With PBEsol, we obtain for LiPt (P-6m2) (compare: elements) a PBEsol band gap of 0.00 eV.
With PBEsol, we obtain for La2SbAs (R-3m) (compare: mixture) a PBEsol band gap of 0.00 eV.
With PBEsol, we obtain for La2SeS2 (P-3m1) (compare: structure) a PBEsol band gap of 2.07 eV.
Calculations on CdKAs (P63/mmc) (compare: structure) with PBEsol yield a PBEsol band gap of 0.00 eV.
With PBEsol, we obtain for Zn2Rh4KP2 (P4/mmm) (compare: mixture) a PBEsol band gap of 0.00 eV.
Calculations on GaTiFe2 (Fm-3m) (compare: mixture) with PBEsol yield a PBEsol band gap of 0.00 eV.
Calculations on Li2Pd2Sn (R3m) (compare: mixture) with PBEsol yield a PBEsol band gap of 0.00 eV.
Calculations on Na3ThCl7 (P63mc) (compare: mixture) with PBEsol yield a PBEsol band gap of 4.05 eV.
Calculations on HfO2 (P-62m) (compare: structure) with PBEsol yield a PBEsol band gap of 2.08 eV. Measurements on HfO2 (phase not stated) find a band gap of 5.9 eV.
Calculations on TlBCl4 (P-1) (compare: structure) with PBEsol yield a PBEsol band gap of 2.41 eV.
With PBEsol, we obtain for ZrSiSb (P4/nmm) (compare: mixture) a PBEsol band gap of 0.00 eV.
Calculations on WYO4Br (P-1) (compare: mixture) with PBEsol yield a PBEsol band gap of 2.53 eV.
Calculations on filled skutterudite Fe4CeP12 (compare: mixture) with PBEsol yield a PBEsol band gap of 0.46 eV. As measured, it has a band gap of 0.15 eV (optical spectroscopy).
Calculations on Co2IO6 (P312) (compare: mixture) with PBEsol yield a PBEsol band gap of 0.00 eV.
With PBEsol, we obtain for ZrPd2Zn (Fm-3m) (compare: structure) a PBEsol band gap of 0.00 eV.
Calculations on Mn3Cs2Te4 (Ibam) (compare: mixture) with PBEsol yield a PBEsol band gap of 1.07 eV.